Simulation summary

PdS6Br2 in P-1, +1% uniaxial strain along [001], other dimensions held
functional: HSE06 hybrid DFT
calculated E_g^dir: 1.974 eV

Fe5Co2 in C2/m
functional: PBEsol+SOC
total magnetic moment per atom: 2.27 μB/atom

L12 Pt3Ag, +1.5% uniaxial strain along [111]
functional: HSE06 hybrid DFT
electronic DOS in a window of about ±0.2 eV centered on the Fermi energy: 0.552 states/eV per atom

γ-trititanium pentoxide
functional: WC
volume per atom: 10.5 A^3/atom
measured: volume 10.68 Å³/atom (300 K, diffraction)

barium disilicide (BaSi2) in P4332
functional: r2SCAN meta-GGA
enthalpy of formation: -0.43 eV/atom
measured: BaSi2 (Pnma): formation enthalpy -140 kJ/mol (powder, Knudsen effusion vapour pressures)

VCoSi in R-3m
functional: HSE06 hybrid DFT
volume per atom: 13.1 A^3/atom
measured: VCoSi (Pnma): volume 12.23 Å³/atom (293 K, diffraction)

Al2TeSe2 in P1
functional: PET-OMat-S (machine-learned potential)
lowest zone-centre optic mode frequency (negative when imaginary): 48.57 cm-1

ScBr2I in C2/m, +2.4% biaxial strain in the (001) plane, other dimensions held
functional: HSE06+D3
calculated E_g^dir: 3.953 eV
hole effective mass (harmonic mean over directions): 0.892 m0
strain energy E_s: 5.104 meV atom⁻¹
average in-plane stress (tensile positive): 0.988 GPa